With PBEsol, we obtain for vanadium dioxide (I4/m) a volume of 11.7 Å³ per atom. In the lab, VO2 (P21/c) shows a volume of 9.84 Å³/atom (diffraction).
Calculations on Au$_3$In$_4$Sn$_2$ (I$\bar{4}$m2) with PET-OMat-S (machine-learned potential) yield a volume of 25.3 Å³ per atom.
With r2SCAN, we obtain for Ag2HgGeTe3S (P1) a volume of 29.7 Å³ per atom.
Calculations on CaHgO$_2$ (P6$_3$/mmc) with r2SCAN yield a volume of 17.2 Å³ per atom.